First-principles data

Li₃Ge in No. 225 by DFT (PBE) -> density of states within about 0.2 eV of the Fermi level 0.335 states/eV per atom, mean Fermi velocity 7.492 10⁵ m/s, shear modulus (Hill average) 23.33 GPa, Young's modulus (Hill average) 56.62 GPa, elastic constant C11 45.05 GPa, elastic constant C12 26.88 GPa
YFeVO₄ in No. 11 by PBE+U -> formation energy -2.73 eV/atom
NbTa₅IrPt in No. 25 by DFT (PBE) -> density of states within about 0.2 eV of the Fermi level 0.731 states/eV per atom
W by EAM (force field) -> bulk modulus 308 GPa; vs measured: bulk modulus = 300 GPa (single crystal, from elastic constants)
Fe3Pd5 in Pmm2 by MACE-MPA-0 (machine-learned potential) -> formation energy -0.06 eV/atom
BiRuO3 in R3c by r2SCAN meta-GGA -> density of states within about 0.2 eV of the Fermi level 0.569 states/eV per atom
TiRuO₃ in No. 161, +1% uniaxial strain along [0001] by MACE-MPA-0 (machine-learned potential) -> volume 10.4 Å³/atom
HfNbSe₄ in No. 166, at 6 GPa by r2SCAN meta-GGA -> lattice constant a 4.843 Å, lattice constant c 17.26 Å, density 8.346 g/cm³, mean distance to the nearest neighbour 2.608 Å, mean distance from the Nb site to its 8 nearest neighbours 2.744 Å
rock-salt SrS, +3% uniaxial strain along [001] by WC -> volume 27.4 Å³/atom; vs measured: unstrained SrS (Fm-3m): volume = 27.26 Å³/atom (diffraction)
GaBP₂ in No. 160 by PET-OMAD-S (machine-learned potential) -> bulk modulus 108 GPa
GaLuO₃ in No. 155 by MACE-MPA-0+D3(BJ) (machine-learned potential) -> elastic constant C44 69.62 GPa, Poisson's ratio (Hill average) 0.325, longitudinal speed of sound in a polycrystal 5.820 km/s, transverse speed of sound in a polycrystal 2.965 km/s, elastic Debye temperature 436.8 K
Al₃Fe in No. 221, -1.2% biaxial strain in the (110) plane by DFT (PBE) (remark: doubtful) -> calculated band gap 0.00 eV
AlB₄As₅ in No. 160 by DFT (PBEsol) -> volume 15.2 Å³/atom
ordered HgGaS₀.₅Se₁.₅ in No. 156, on the lattice of In2Ga2SSe3 by PBE+D3(BJ) -> density of states within about 0.2 eV of the Fermi level 0.574 states/eV per atom
Mn₄N in No. 221 by PBE+D2 (remark: doubtful) -> formation energy -0.22 eV/atom; vs measured: formation enthalpy = -31.2 kcal/mol (298 K)
ordered Ge₀.₅SiSn₀.₅C in No. 8, +1.5% uniaxial strain along [010] by optB88-vdW -> volume 15.8 Å³/atom
ordered Mg₀.₅Zn₀.₅Cl₂ in No. 12, -0.8% biaxial strain in the (100) plane by PBEsol+D3 -> volume 20.5 Å³/atom
PbSi2C3 in Imm2, +2.4% uniaxial strain along [010], other dimensions held by PBE0@PBE -> calculated band gap 1.89 eV
SrCd₂Sb₂ in No. 164, +1.5% biaxial strain in the (10-10) plane by PET-OMat-S (machine-learned potential) -> energy relative to the unstrained cell 2.838 meV/atom, mean in-plane stress, positive in tension 0.952 GPa
Ta₂O₅ in No. 59 by DFT (PBE) -> energy relative to the I4/mmm structure -110.0 meV/atom
Ca₂HfTeO₆ in No. 12 by SevenNet-l3i5 (machine-learned potential) (remark: without LO-TO splitting) -> highest zone-center phonon frequency 685 cm-1
Na2TaNbO6 in R3, -1.5% biaxial strain in the (0001) plane by HSE06@PBE -> calculated smallest direct gap 4.714 eV
orthorhombic Ag₂SO₄ in No. 70 by HSE06 hybrid DFT -> calculated band gap 2.95 eV; vs measured: band gap = 3.86 eV (orthorhombic, powder, 300 K, UV-vis-NIR diffuse reflectance)
RuCoAl₂ in No. 123 by revPBE -> density of states within about 0.2 eV of the Fermi level 0.542 states/eV per atom, mean Fermi velocity 3.995 10⁵ m/s